compound	space group	system	method	remark	result	expt.
Hf4C3N	Pm-3m, no. 221	selenium-for-carbon substitution, 1 in 12	DFT (LDA)	-	cell length a 4.604 angstrom; mean dopant-site bond length (CN = 6) 2.472 angstrom; lattice volume change on a per-atom basis 3.568 %	-
ordered InSe0.5S0.5	R3m, no. 160	-	PET-OMAD-S+D3(BJ) (machine-learned potential)	-	isotropic shear modulus μ (Hill approximation) 18.95 GPa; VRH Young's modulus 48.32 GPa; C11 73.29 GPa; C12 26.19 GPa; C13 17.81 GPa; C33 56.40 GPa	-
TlAgTe(010)	Pnma, no. 62	7.4 Å film	DFT-PBE	-	VBM depth below vacuum 4.66 eV	-
ordered InP0.5Sb0.5	P-4m2, no. 115	-	DFT-PBE	doubtful	C44 29.24 GPa; isotropic Poisson ratio (VRH) 0.298; Vickers hardness (empirical model) 3.235 GPa	-
Zn3S2Se	P3m1, no. 156	-	DFT-PBEsol	-	atomic volume 20.2 A^3/atom	-
VW3	Cmmm	(010) surface, 4.4 Å film	DFT (LDA)	-	electron work function 4.62 eV	-
MgZnCdO3	Cm	-	DFT (r2SCAN)	doubtful	static ε_r 8.4	-
GaTlSeTe	P3m1, no. 156	two-dimensional structure, 2 layers	hybrid DFT (HSE06)	-	theoretical bandgap 1.26 eV	-
ZnHgCdTe3(010)	Imm2, no. 44	6.7 Å film	DFT-PBEsol	-	VBM depth below vacuum 5.05 eV	-
vulcanite (CuTe)	Pmmn, no. 59	neutral copper vacancy, 32-atom cell	PBE+D3(BJ)	-	density of states N(E) averaged over approximately E_F ± 0.4 eV 0.402 states/eV per atom	-
Sn3S2Se4	P3m1, no. 156	hafnium-for-tin substitution (site 3 of 3), 1 in 12	rev-vdW-DF2	doubtful: it includes the strain energy of another functional's geometry	energy of substitution -2.48 eV	-
MoTaW2	Ama2, no. 40	-	PET-OMat-S (machine-learned potential)	-	atomic volume 16.9 A^3/atom	-
ordered Hf0.5Ti0.5O2	P21212, no. 18	-	DFT-PBE	doubtful: it includes the strain energy of another functional's geometry	ΔH_f -3.26 eV atom⁻¹	HfTiO4 (orthorhombic alpha-PbO2 type, disordered, Pbcn): formation enthalpy = -2034 kJ/mol, or -3.513 eV/atom (powder, 298 K, oxide-melt solution calorimetry with tabulated oxide enthalpies)
ordered PtS0.75Se1.25	P3m1, no. 156	phosphorus-for-sulfur substitution (site 1 of 3), 1 in 9	r2SCAN+D3(BJ)	-	density of states N(E) averaged over approximately E_F ± 0.4 eV 0.142 states/eV per atom	-
GeSi3O8	Immm	Ag substituting for Si (site 2 of 2), 1 in 9	DFT (r2SCAN)	doubtful: it includes the strain energy of another functional's geometry	energy of substitution 10.96 eV	-
ordered Mg0.5Zn0.5O(11-20)	P3m1, no. 156	8.2 Å film	DFT (LDA)	doubtful: it includes the strain energy of another functional's geometry	surface energy σ 1.37 J/m2	-